compound, symmetry, system, method, remark, result, experimental value
Sn3Au3NiIn2, P3m1, -, vdW-DF3-opt2, -, density of states within about 0.2 eV of the Fermi level 0.451 states/eV per atom, -
ScCa2O3F, P4/nmm, -, SevenNet-l3i5 (machine-learned potential), without LO-TO splitting, highest zone-center phonon 672 cm-1, -
SnPdS, Pca21, -, PET-OMat-S (machine-learned potential), -, shear modulus (Hill average) 24.04 GPa; Young's modulus (Hill average) 66.42 GPa; Poisson's ratio (Hill average) 0.382; longitudinal speed of sound in a polycrystal 4.194 km/s; transverse speed of sound in a polycrystal 1.835 km/s; elastic Debye temperature 227.5 K, -
VSSe, Cm, -, r2SCAN+D3(BJ), -, density 4.763 g/cm³; mean distance to the nearest neighbour 2.392 Å; lattice constant a 12.52 Å; lattice constant b 3.248 Å; lattice constant c 9.690 Å; β of the conventional cell 120.7 °, -
V2Hf3O10, R-3m, -, OFR2, -, magnetic moment 0.1 μB/atom, -
AgMgCl3, R-3, -, PET-OMAD-S (machine-learned potential), -, elastic constant C44 3.88 GPa; Poisson's ratio (Hill average) 0.415; longitudinal speed of sound in a polycrystal 3.859 km/s; transverse speed of sound in a polycrystal 1.472 km/s; elastic Debye temperature 178.6 K, -
Bi2SrS4, R-3m, in the unit cell of CaBi2S4, HSE06+D3(BJ), -, calculated band gap 1.6 eV, -
Co6HfGe6, P6/mmm, biaxially strained by -1.6% in the (10-10) plane, PET-MAD-S 1.6 (machine-learned potential), -, "energy relative to the unstrained cell 8.403 meV/atom; mean in-plane stress, positive in tension -6.803 GPa", -
neptunium diselenide, P4/nmm, -, DFT-LDA, -, magnetic moment 1.3 μB/atom, -
TlY2RbSe4, P-6m2, biaxially strained by +1% in the (11-20) plane, SG4, -, "hole mass (harmonic mean over directions) 0.582 m_e; energy relative to the unstrained cell 1.340 meV/atom; mean in-plane stress, positive in tension 0.783 GPa", -
PdNi7Si8, Cm, -, GGA-PBEsol, -, volume 12 Å³/atom, -
C7H5NS5, P-1, -, r2SCAN+D3(BJ), -, volume 14 Å³/atom, -
MgSr2BaAs2O, I4mm, -, MACE-MPA-0 (machine-learned potential), -, formation energy -1.4 eV/atom, -
MoPO5, C2/c, 6 GPa, r2SCAN meta-GGA, -, volume 11 Å³/atom, "MoPO5 (Cc) at ambient pressure: volume = 12.23 Å³/atom (300 K, diffraction)"
Pb4Zn2N2AsP, Pm, -, r2SCAN meta-GGA, -, formation energy 0.1 eV/atom, -
ZnIrBa2S6, Fm-3m, -, GGA-PBEsol, -, density of states within about 0.2 eV of the Fermi level 1.266 states/eV per atom; shear modulus (Hill average) 12.93 GPa; Young's modulus (Hill average) 36.67 GPa; elastic constant C11 108.8 GPa; elastic constant C12 58.27 GPa; elastic constant C44 7.96 GPa, -
Zn3InBiSe6, R3, on the lattice of Zn3TlInSe6, B3PW91, -, calculated smallest direct gap 2.861 eV, -
Au2NiPd3, P4/mmm, opposite spins on successive (110) layers, GGA-PBEsol, -, volume 15 Å³/atom, -
Mg7CdS6Se2, P3m1, biaxially strained by +2% in the (0001) plane, HSE06+BSE, -, refractive index at 589 nm with excitons 2.295, -
WYAs3, P21/m, biaxially strained by -1.5% in the (001) plane, r2SCAN meta-GGA, -, volume 30 Å³/atom, -
hcp nickel, P63/mmc, -, MEAM (force field), without LO-TO splitting, highest zone-center phonon 310 cm-1, -
cadmium germanium nitride, I-42d, -, PBEsol+D3(BJ), -, calculated smallest direct gap 0.805 eV, -
Pb2ZnFeO6, R3, under uniaxial strain of -1.5% in the [0001] direction, HSE06 hybrid DFT, -, calculated band gap 0.0 eV, -
NiCaF5, Immm, -, SevenNet-0 (machine-learned potential), doubtful: it relaxed to a cell whose proportions differ from the given one's by over 8%, shear modulus (Hill average) 23.18 GPa; Young's modulus (Hill average) 61.93 GPa; highest zone-centre vibration of the computed cell 454.1 cm⁻¹; Poisson's ratio (Hill average) 0.336; longitudinal speed of sound in a polycrystal 5.486 km/s; transverse speed of sound in a polycrystal 2.726 km/s, -
Co4RuNb, F-43m, biaxially strained by +0.75% in the (111) plane, rSCAN, -, magnetic moment 1.2 μB/atom, -
AlNi6Ti, Pmm2, in the unit cell of TiCu6Al, MGGAC, -, density of states within about 0.2 eV of the Fermi level 0.931 states/eV per atom, -
Mg2PbO4, C2/m, -, DFT-LDA, -, electron effective mass 0.23 m_e, -
CdScMg2, I4/mmm, -, v2-sregTM, -, density of states within about 0.2 eV of the Fermi level 0.482 states/eV per atom, -
Sb2SSe2, Cc, -, r2SCAN meta-GGA, doubtful: it relaxed to a cell whose proportions differ from the given one's by over 8%, bulk modulus 10 GPa, -
Ag6PO5Br, F-43m, -, r2SCAN meta-GGA, without LO-TO splitting, highest zone-center phonon 972 cm-1, -
AuAgMo16, C2/m, under uniaxial strain of -0.8% in the [100] direction, EAM (force field), -, volume 16 Å³/atom, -
lithium orthovanadate, P2/c, under uniaxial strain of -3% in the [010] direction, r2SCAN meta-GGA, -, "hole mass (harmonic mean over directions) 1.505 m_e; energy relative to the unstrained cell 4.918 meV/atom; uniaxial stress, positive in tension -6.085 GPa", -